Simulation summary

rVV10 predicts that stibnite Sb2S3 (Pnma) has a second-order elastic constant C33 of 49.8 GPa, a second-order elastic constant C44 of 28.3 GPa and a second-order elastic constant C66 of 5.2 GPa. vdW-DF-cx gives chalcopyrite ZnGeAs2 a second-order elastic constant C33 of 101 GPa, a second-order elastic constant C44 of 51.3 GPa and a second-order elastic constant C66 of 50.4 GPa. optB88-vdW predicts that alpha-Mg3Bi2 (P-3m1) has a second-order elastic constant C33 of 69.4 GPa, a second-order elastic constant C44 of 12.5 GPa and a second-order elastic constant C66 of 15.0 GPa. r2SCAN predicts that zinc-blende CuCl has a second-order elastic constant C33 of 65.0 GPa, a second-order elastic constant C44 of 12.0 GPa and a second-order elastic constant C66 of 12.0 GPa. In the lab, CuCl (F-43m) shows a C44 of 14.5 GPa (sphalerite, 300 K). PBEsol gives CuH (P63mc) a second-order elastic constant C33 of 173 GPa, a second-order elastic constant C44 of 37.4 GPa and a second-order elastic constant C66 of 33.4 GPa. rev-vdW-DF2 predicts that BaMnF4 (No. 36) has a second-order elastic constant C33 of 63.3 GPa, a second-order elastic constant C44 of 18.7 GPa and a second-order elastic constant C66 of 22.3 GPa. optB86b-vdW gives rock-salt RbF (No. 225) a second-order elastic constant C33 of 65.4 GPa, a second-order elastic constant C44 of 9.7 GPa and a second-order elastic constant C66 of 9.7 GPa. As measured, it has a C44 of 9.3 GPa (NaCl type, single crystal, 298 K). optB86b-vdW gives Gd3Ga5O12 (Ia-3d) a second-order elastic constant C33 of 263 GPa, a second-order elastic constant C44 of 82.2 GPa and a second-order elastic constant C66 of 82.2 GPa. Experimentally, it has a C44 of 90.4 GPa (garnet, single crystal, 293 K). PBE predicts that bixbyite Y2O3 has a second-order elastic constant C33 of 209 GPa, a second-order elastic constant C44 of 69.9 GPa and a second-order elastic constant C66 of 69.9 GPa. As measured, Y2O3 (Ia-3) has a C44 of 67 GPa (cubic, single crystal, 298 K). HSE06+D3 predicts that Fe7C3 (No. 62) (remark: perhaps far from converged in the k-mesh) has a second-order elastic constant C33 of 336 GPa, a second-order elastic constant C44 of 37.7 GPa and a second-order elastic constant C66 of 81.1 GPa. rev-vdW-DF2 gives CeS (No. 225) a second-order elastic constant C33 of 243 GPa, a second-order elastic constant C44 of 28.8 GPa and a second-order elastic constant C66 of 28.8 GPa. rVV10 gives EuB6 (No. 221) a second-order elastic constant C33 of 438 GPa, a second-order elastic constant C44 of 66.5 GPa and a second-order elastic constant C66 of 66.5 GPa. Measurements on it find a C44 of 60 GPa (single crystal, 200 K, ultrasonic). revPBE+D3 gives C54 TiSi2 (Fddd) a second-order elastic constant C33 of 476 GPa, a second-order elastic constant C44 of 78.5 GPa and a second-order elastic constant C66 of 139 GPa. optB88-vdW predicts that ZnSe has a second-order elastic constant C33 of 80.4 GPa, a second-order elastic constant C44 of 36.8 GPa and a second-order elastic constant C66 of 36.8 GPa. When it is measured, the C44 is 40.6 GPa (zinc blende). HSE06 gives fayalite (Fe2SiO4) a second-order elastic constant C33 of 266 GPa, a second-order elastic constant C44 of 43.6 GPa and a second-order elastic constant C66 of 18.1 GPa. PBE0 predicts that antifluorite Na2S (Fm-3m) has a second-order elastic constant C33 of 57.2 GPa, a second-order elastic constant C44 of 18.6 GPa and a second-order elastic constant C66 of 18.6 GPa. Experiment gives it a C44 of 21.3 GPa (antifluorite). r²SCAN+D3 predicts that B2 NiAl has a second-order elastic constant C33 of 243 GPa, a second-order elastic constant C44 of 143 GPa and a second-order elastic constant C66 of 143 GPa. Experimentally, it has a C44 of 112 GPa (B2, single crystal, 298 K). revPBE+D3 predicts that orthorhombic perovskite LaGaO3 has a second-order elastic constant C33 of 291 GPa, a second-order elastic constant C44 of 91.7 GPa and a second-order elastic constant C66 of 96.2 GPa. r²SCAN+D3 predicts that hexagonal WC has a second-order elastic constant C33 of 1017 GPa, a second-order elastic constant C44 of 324 GPa and a second-order elastic constant C66 of 252 GPa. As measured, it has a C33 of 972 GPa (single crystal) and a C44 of 328 GPa (single crystal, ultrasonic pulse-echo). revPBE+D3 predicts that ScAlO3 perovskite (Pnma) has a second-order elastic constant C33 of 383 GPa, a second-order elastic constant C44 of 121 GPa and a second-order elastic constant C66 of 158 GPa. HSEsol gives rock-salt CrN (Fm-3m) a second-order elastic constant C33 of 681 GPa, a second-order elastic constant C44 of 179 GPa and a second-order elastic constant C66 of 179 GPa. MS2 gives skutterudite PrRu4P12 a second-order elastic constant C33 of 314 GPa, a second-order elastic constant C44 of 111 GPa and a second-order elastic constant C66 of 111 GPa. LAK gives NaCl a second-order elastic constant C33 of 70.2 GPa, a second-order elastic constant C44 of 14.1 GPa and a second-order elastic constant C66 of 14.1 GPa. In the lab, it shows a C44 of 12.7 GPa (295 K) and a C66 of 12.8 GPa (single crystal). HSEsol predicts that rock-salt PbSe (Fm-3m) has a second-order elastic constant C33 of 143 GPa, a second-order elastic constant C44 of 19.3 GPa and a second-order elastic constant C66 of 19.3 GPa. When PbSe (Fm-3m) is measured, the C44 is 15.9 GPa (rock salt, 298 K). HSEsol gives Eu3Fe5O12 (No. 230) a second-order elastic constant C33 of 284 GPa, a second-order elastic constant C44 of 77.0 GPa and a second-order elastic constant C66 of 77.0 GPa. Experimentally, it has a C44 of 76.2 GPa (garnet). MS2 predicts that BaV2O6·H2O (No. 19) has a second-order elastic constant C33 of 34.7 GPa, a second-order elastic constant C44 of 12.9 GPa and a second-order elastic constant C66 of 25.8 GPa. r²SCAN+rVV10 gives Mn2SiO4 olivine a second-order elastic constant C33 of 260 GPa, a second-order elastic constant C44 of 51.1 GPa and a second-order elastic constant C66 of 42.1 GPa. vdW-DF2 predicts that Na3Li(SO4)2·6H2O (No. 161) has a second-order elastic constant C33 of 57.4 GPa, a second-order elastic constant C44 of 14.1 GPa and a second-order elastic constant C66 of 16.6 GPa. MS2 gives scheelite-type BaMoO4 a second-order elastic constant C33 of 81.8 GPa, a second-order elastic constant C44 of 27.0 GPa and a second-order elastic constant C66 of 32.5 GPa. r²SCAN+D4 gives rock-salt YS a second-order elastic constant C33 of 251 GPa, a second-order elastic constant C44 of 26.8 GPa and a second-order elastic constant C66 of 26.8 GPa. When it is measured, the C44 is 30 GPa. HSE06+D3 gives rutile-type CoF2 (remark: D3 may have made this false; near a switch in D3) a second-order elastic constant C33 of 207 GPa, a second-order elastic constant C44 of 40.1 GPa and a second-order elastic constant C66 of 92.0 GPa. optB86b-vdW gives rhombohedral Sb2Te3 (R-3m) a second-order elastic constant C33 of 41.6 GPa, a second-order elastic constant C44 of 29.0 GPa and a second-order elastic constant C66 of 28.5 GPa.